First-principles data

| crystal | space group | case | functional | calculated band gap [eV] | lab value |
|---|---|---|---|---|---|
| PbO | P4/nmm | - | DFT-LDA | 1.49 | band gap = 1.94 eV (300 K, optical absorption) |
| Zr2NbPtS8 | Imm2 | - | GFN1-xTB (tight binding) | 0.00 | - |
| Al₃PtY₄ | Pmm2, #25 | -4.5% biaxial strain in (010), no Poisson relaxation | DFT-LDA | 0.00 | - |
| Al₂Fe₃Ge | P3̄m1, #164 | - | PBEsol+SOC | 0.00 | - |
| As₆NbO₁₂ | R3̄, #148 | - | vdW-DF2 | 0.00 | - |
| orthorhombic Br₃CsPb | - | +1% strain applied along the [001] axis | HSE06 hybrid DFT | 3.76 | - |
| cubic perovskite HfO₃Sr | - | starting from the Pm-3m structure | GW (G0W0@PBE) | 5.57 | band gap = 6.1 eV (cubic perovskite) |
| Hf₂PtS₄Te₂ | P3m1, #156 | in the Hf₂ZrS₄Te₂ lattice | vdW-DF-C09 | 0.00 | - |
| NiTa2Se6 | C2/m | at 1.5 GPa | HSE06 hybrid DFT | 0.00 | - |
| ClF₆K | R3̄m, #166 | - | WC | 3.41 | - |
| Fe₃N₈ | R3̄m, #166 | parallel spin alignment | HSE06 hybrid DFT | 0.00 | - |
| Ga8As3Sb5 | P3m1 | +2.25% shear strain between [11-20] and [1-100] | DFT-LDA | 0.00 | - |
| AuNb | P4/mmm, #123 | +1% (001) biaxial strain | HISS | 0.00 | - |
| Pb4H6Cl10Si4 | P-1 | at 1.5 GPa | HISS | 2.93 | - |
| Hg₂Pb₃S₄Se | I4̄m2, #119 | - | v2-sregTM | 0.82 | - |
| 27R-CSi | R3m, #160 | - | mBJ | 2.97 | CSi (α, P63mc): band gap = 3.1 eV (300 K) |